First-principles data

## HfInGa2 (P4/mmm)
r2SCAN results
density: 8.82 g/cm^3
energy above the lowest-energy combination of other phases: 306 meV/atom
cohesion energy: 3.68 eV per atom
total DOS at the Fermi energy: 0.50 per eV per atom

## FeCoAl2(101) surface (Imma)
r2SCAN results
γ_surf: 2.11 J/m²

## ordered Mg2.5Zn1.5CoNi3 (R-3m), double counting: fixed, bands: pbesol, kelvin: 600
PBEsol+DMFT at 600 K with a fixed double counting results
magnetic-ion character at the poorer band edge in DMFT, set to 0 if gapless or if a wide band determines the gap: 0.00 %

## ZnGaAlAs2Se(01-13) surface (P3m1)
r2SCAN results
γ_surf: 0.76 J/m²

## Fe5Ni5Si6 (Amm2), j: 0.6, double counting: fixed, bands: r2scan, kelvin: 600
r2SCAN+DMFT at 600 K with J = 0.6 eV and a fixed double counting, paramagnetic results
DMFT gap in the paramagnetic phase: 0.0 eV
max. long-lived local moment mz (DMFT, PM phase): 0.63 Bohr magnetons
highest DMFT-calculated instantaneous local moment along the quantization axis: 1.75 Bohr magnetons

## triniobium aluminide(111) surface (P4_2/n)
r2SCAN results
γ_surf: 2.10 J/m²

## Cu2CoSbO5 (C2/c)
r2SCAN+U+rVV10 results
E_form: -1.13 eV per atom

## NbCrP3 (P4/nmm)
r2SCAN+rVV10 results
average volume per atom: 14.7 Å3/atom

## Sr2MoO4 (I4/mmm)
HSE06 results
E_form: -2.55 eV per atom

## orthorhombic ruthenium diboride
r2SCAN results
average volume per atom: 9.0 Å3/atom
experimental value: volume 8.97 Å³/atom (diffraction)

## Sc3Ga2 (P-3m1)
r2SCAN results
density: 4.19 g/cm^3
energy above the lowest-energy combination of other phases: 221 meV/atom
cohesion energy: 3.97 eV per atom
total DOS at the Fermi energy: 1.10 per eV per atom

## Sc2Sn3N4 (Pmm2)
r2SCAN+rVV10 results
average volume per atom: 21.8 Å3/atom